compound	space group	case	functional	remark	result	experiment
HfPtS₂Se₂	Pm, monoclinic	2D slab, layer count 1	PBE0@PBE	-	computed band gap 1.90 eV	-
orthorhombic tridymite (SiO₂)	C222₁, orthorhombic	(110) facet, 4.4 Å thick layer	HSE06@PBE	-	ionization energy 9.74 eV	SiO2 (amorphous): ionisation energy 9.4 eV
WMo₂Si₆	C222, orthorhombic	neutral Mo antisite on the W site (MoW), cell size N_atoms = 36	LDA	-	mean outward shift of the defect site's first shell of neighbours -0.004 Å; largest shift of a host atom 0.007 Å	-
FeNiB₂(010)	Pmc2₁, orthorhombic	7.9 Å thick layer	PET-OMat-S (machine-learned potential)	-	surface energy 2.32 J/m2	-
MgCdSe2	Pmn21	(100) surface, 8.5 Å film	PBEsol+D3(BJ)	-	electron affinity 4.08 eV	-
Ta₂NbAlCN₃	Pmm2, orthorhombic	-	MACE-MPA-0 (machine-learned potential)	-	energy of formation -0.79 eV/atom	-
Y₆FeCu₃	P6̄, hexagonal	-	MACE-MPA-0 (machine-learned potential)	-	volume 23.8 Å³/atom	-
Na₃Y₂InS₆	C2/m, monoclinic	-	GGA-PBEsol	-	longitudinal speed of sound in a polycrystal 5.021 km/s; transverse speed of sound in a polycrystal 2.915 km/s; elastic Debye temperature 345.3 K	-
Mg₂Ag₅	Immm, orthorhombic	Au substituting for Mg (AuMg), Au doping level: 10%	GGA-PBEsol	-	density of states within about 0.4 eV of the Fermi level 0.279 states/eV per atom	-
Ga₂AlPSb₂(112̄0)	P3m1, trigonal	8.4 Å thick layer	GGA-PBEsol	-	surface energy 0.53 J/m2	-
MgCd₂S₃(010)	Imm2, orthorhombic	12.2 Å thick layer	r²SCAN	-	ionization energy 6.54 eV	-
ordered Sn₀.₅Ge₀.₅Se₀.₅S₀.₅	Pm, monoclinic	-	optB88-vdW	-	energy of formation -0.45 eV/atom	-
L10 PtZn(110)	-	12.2 Å thick layer	GGA-PBE	doubtful	density of states within about 0.2 eV of the Fermi level 0.255 states/eV per atom	-
ordered Zr₀.₅Ti₀.₅Ge₀.₅Si₁.₅(100)	C2, monoclinic	8.7 Å thick layer	r²SCAN	-	surface energy 1.51 J/m2	-
ordered Mg₀.₂₅Cd₀.₂₅Zn₀.₅O	Cm, monoclinic	-	GGA-PBEsol	-	shortest distance between two atoms 1.942 Å	-
In₂GaAs₃(112̄0)	P3m1, trigonal	6.3 Å thick layer	PBE+D3(BJ)	-	ionization energy 4.81 eV	-
KGaF4	I-4m2	(100) surface, 14.9 Å film	LDA	-	electron affinity 4.53 eV	-
MgZr	R-3m	(11-20) surface, 7.6 Å film	GGA-PBEsol	-	density of states within about 0.2 eV of the Fermi level 1.127 states/eV per atom	-
AuCu3-type ScIn₃(111)	Pm3̄m, cubic	10.3 Å thick layer	GGA-PBE	doubtful	density of states within about 0.2 eV of the Fermi level 0.548 states/eV per atom	-
Rb2BrI	P4/mmm	-	HSE06@PBE	-	computed smallest direct gap 4.987 eV	-
ordered WS₁.₂₅Se₀.₇₅	P3m1, trigonal	neutral missing Se atom (VSe) (site 3 of 3), cell size N_atoms = 36	HSE06@PBE	-	computed widest gap near the Fermi level 1.304 eV; computed gap between filled and empty levels 1.304 eV	-
AgInTe₂(112̄0)	R3m, rhombohedral	4.6 Å thick layer	PBE+D3(BJ)	-	electron affinity 3.69 eV	-
MgO	P4₂/mnm, tetragonal	-	LDA	-	computed widest gap near the Fermi level 3.526 eV; computed gap between filled and empty levels 3.526 eV	MgO (rock-salt, Fm-3m): band gap 7.8 eV (approximate)
Sn₂GeSSe₅	Cm, monoclinic	2D slab, layer count 1	r2SCAN+D3(BJ)	-	mean distance to the nearest neighbour 2.584 Å; height between the outermost atoms 3.225 Å; lattice constant a 3.730 Å; lattice constant b 19.28 Å	-
KGeI3	R3m	-	HSE06@PBE	-	computed band gap 1.55 eV	-
GeBiSbTe₄	R3m, rhombohedral	2D slab, layer count 1	optB88-vdW	doubtful	ionization energy 5.21 eV	-
PtPdSe₂S₂	Pc, monoclinic	-	GLLB-SC	-	mean electron mass 0.47 m_e	-
HfSnS₂Se₂	Pm, monoclinic	2D slab, layer count 1	LAK	doubtful	work function 6.04 eV	-
WIrO₄(010)	Cmmm, orthorhombic	6.6 Å thick layer	LDA	-	surface energy 1.44 J/m2	-
layered LiCoO₂	R3̄m, rhombohedral	-	MACE-MPA-0 (machine-learned potential)	-	volume 8.5 Å³/atom	volume 8.06 Å³/atom (diffraction)
Ba4SnPb3S8	P1	-	r²SCAN	-	hole mass (harmonic mean over directions) 0.737 m_e; energy of mixing from BaSnS2 and BaPbS2 in the P21/c structure 3.725 meV/atom	-
KNaTe(001)	Pnma, orthorhombic	18.7 Å thick layer	GGA-PBE	-	mean distance to the nearest neighbour 3.232 Å; distance between the film's outermost nuclei 17.39 Å; shortest distance between two atoms 3.016 Å	-